- ordered InAs₀.₄Sb₀.₆ (Imm2), -3% biaxial strain in the (001) plane: DFT (r2SCAN) (remark: without LO-TO splitting) highest zone-center phonon 218 cm⁻¹
- TaTiSn2C4 (P3m1): PET-OMat-S (machine-learned potential) (remark: without LO-TO splitting) highest zone-center phonon 647 cm⁻¹
- Nb3TiMo4 (P4/mmm): DFT (PBEsol) (remark: without LO-TO splitting) highest zone-center phonon 282 cm⁻¹
- CaCdYZn (P4mm): PET-OMat-S (machine-learned potential) (remark: without LO-TO splitting) highest zone-center phonon 165 cm⁻¹
- TiTa₂W₃ (P3̄m1): PET-OMat-S (machine-learned potential) (remark: without LO-TO splitting) highest zone-center phonon 251 cm⁻¹
- PtGe₂ (Fm3̄m), on the lattice of PtSn2: HSE12s+SOC (remark: without LO-TO splitting) highest zone-center phonon 88 cm⁻¹
- SrSnWO₆ (P312): DFT (r2SCAN) (remark: without LO-TO splitting) highest zone-center phonon 782 cm⁻¹
- In₆PSb₅ (C222), +6.75% shear strain between [100] and [010]: GAM (remark: without LO-TO splitting) highest zone-center phonon 259 cm⁻¹
- AsTe₂ (C2/m), +3% shear strain between [001] and [010]: DFT (r2SCAN) (remark: without LO-TO splitting) highest zone-center phonon 204 cm⁻¹
- ScW2Al4 (I4/mmm): DFT (PBEsol) (remark: without LO-TO splitting) highest zone-center phonon 436 cm⁻¹
- Y2Se3 (C2/m), -1.5% biaxial strain in the (001) plane: DFT (r2SCAN) (remark: without LO-TO splitting) highest zone-center phonon 230 cm⁻¹
- hexagonal GaS: HSE06+D3 (remark: without LO-TO splitting) highest zone-center phonon 370 cm⁻¹; vs measured: highest zone-centre phonon = 359 cm⁻¹ (layered hexagonal, Raman spectroscopy)